Computed values

rhombohedral MgCoF6 (R-3); r2SCAN+U; formation enthalpy: -2.53 eV atom⁻¹
orthorhombic Hf2ZrAlN (Cmcm); DFT (r2SCAN); mass density: 9.62 g/cm3; decomposition energy (negative if stable): 1 meV atom⁻¹; cohesive energy (E_coh): 6.42 eV atom⁻¹; D(E_F): 0.47 per eV per atom
In2Si2O7 (C2/m), wavelength: 589; HSE06 with independent particles, at long wavelengths; static refractive index (HSE06, independent-particle approximation): 1.72; long-wavelength birefringence in the independent-particle approximation with HSE06 bands: 0.059
orthorhombic Li3VO4 (trilithium vanadate) (Pmn21); DFT (r2SCAN); calculated E_g (direct): 4.51 eV [experimental value: optical gap = 3.87 eV (single crystal, UV-visible transmission edge)]
rhombohedral Sr3Y4O9 (R32); DFT (r2SCAN); calculated E_g (direct): 3.99 eV
monoclinic AgMgInTe3 (Cm), temperature: 300; DFT (PBEsol); lattice thermal conductivity along the most conductive direction at 300 K from the Boltzmann transport equation with PBEsol: 2.36 W m⁻¹ K⁻¹; directionally averaged isotopically pure lattice thermal conductivity κ_lat at 300 K from the Boltzmann transport equation with the PBEsol functional: 2.07 W m⁻¹ K⁻¹; PBEsol-BTE ratio of four-phonon to total scattering for heat-transporting modes at T = 300 K: 28.4 %; phonon mean free path at 50% cumulative lattice thermal conductivity at 300 K (BTE, PBEsol): 69.7 nm; κ_L along a at 300 K (PBEsol, phonon BTE): 1.91 W m⁻¹ K⁻¹; lattice thermal conductivity along the b axis at 300 K from the Boltzmann transport equation with PBEsol: 2.36 W m⁻¹ K⁻¹
rhombohedral Cd2GeO4 (cadmium orthogermanate) (R-3), pH: 7; a Pourbaix diagram (r2SCAN, with tabulated energies of ions and oxides); ΔG_pbx (pH 7, 1.23 V): 0.12 eV atom⁻¹; fraction of atoms, not counting oxygen and hydrogen, that pass into solution or the gas phase at pH 7 and a potential of 1.23 V: 100 %; PBR based on oxygen-containing solid products (pH 7, 1.23 V): 0.0
monoclinic BaIn4Se7 (Pc), temperature: 300; r2SCAN+rVV10; κ_L along c at 300 K (r2SCAN-BTE): 0.34 W m⁻¹ K⁻¹
(112)-oriented tetragonal HfNi2Si3 surface (I4/mmm), spin-restricted; DFT (r2SCAN); surface energy per unit area: 2.01 J m-2
tetragonal Zr8N5 (P-4m2); DFT (r2SCAN); calculated band gap: 0.00 eV
(100)-oriented tetragonal Ti2PtGa surface (P4/mmm); DFT (r2SCAN); surface energy per unit area: 1.74 J m-2
orthorhombic LiSrTa2O6F (Imma); DFT (r2SCAN); compression modulus: 146 GPa
tetragonal Ag2CdSnTe4 (I-4), temperature: 600, bands: hse06, carriers: electrons, doping: 19; phonons at Γ and the response to a field (r2SCAN+rVV10); zero-frequency dielectric constant ε(0) given to AMSET: 13.5; effective polar optical phonon energy ħω_po: 18 meV
double perovskite Sr2CdWO6 (P21/c); hybrid DFT (HSE06); V/N: 13.6 Å³ per atom
α-ditantalum carbide; DFT (r2SCAN); plasma frequency anisotropy ω_p,mid/ω_p,max along the principal axes: 0.91; solar absorptivity of a planar surface: 46 %; visible light transmission (VLT) at 200 nm film thickness: 0.00 %; plasmonic figure of merit −ε′/ε″ at 555 nm: 0.00; reflectivity at 555 nm: 50 %; reflectance difference between polarizations at 555 nm: 3 points
Ba4TiO6 (R-3c); DFT (r2SCAN); rigidity modulus: 42 GPa; modulus of elasticity: 108 GPa
ZnO (F-43m); hybrid DFT (HSE06); calculated band gap: 2.40 eV [experimental value: band gap = 3.27 eV (zinc blende)]
aurihydrargyrumite (Au6Hg5); DFT (r2SCAN); V/N: 20.4 Å³ per atom [experimental value: volume = 19.54 Å³/atom (diffraction)]
monoclinic Sr2PrSbO6 (P21/c); hybrid DFT (HSE06); V/N: 14.9 Å³ per atom
rhombohedral Rb3Au3As2 (R-3m); TASK; calculated offset of the lowest direct gap above the band gap from the TASK meta-GGA: 0.19 eV
monoclinic SbSe2 (C2/m); r2SCAN+rVV10; compression modulus: 29 GPa
triclinic InAsSe (P-1); r2SCAN+rVV10; V/N: 27.4 Å³ per atom
YHf2B6 (P6/mmm); DFT (r2SCAN); formation enthalpy: -0.91 eV atom⁻¹
Mg2GeO4 (Imma); DFT (r2SCAN); V/N: 10.2 Å³ per atom [experimental value: Mg2GeO4 (Fd-3m): volume = 10.01 Å³/atom (diffraction)]
Aurivillius-phase Bi2W2O9 (Pbcn); hybrid DFT (HSE06); calculated E_g (direct): 3.64 eV
CuIn2PSe2 (I-4m2); hybrid DFT (HSE06); calculated band gap: 0.81 eV
orthorhombic ThNiAg (Cmcm); DFT (r2SCAN); magnetization M: 0.00 μB/atom
Lu(SeO3)Cl (Pnma); DFT (r2SCAN); V/N: 17.8 Å³ per atom
monoclinic Sr2YOsO6 (P21/c); hybrid DFT (HSE06); calculated band gap: 2.17 eV
(112)-oriented tetragonal V5Ge3 surface (I4/mcm); DFT (r2SCAN); surface energy per unit area: 1.89 J m-2
Cu2CdGeTe2S2 (C2); hybrid DFT (HSE06); calculated E_g (direct): 1.09 eV
trigonal SrCa2O3 (P-3m1); r2SCAN0; total (electronic + ionic) dielectric constant: 13.7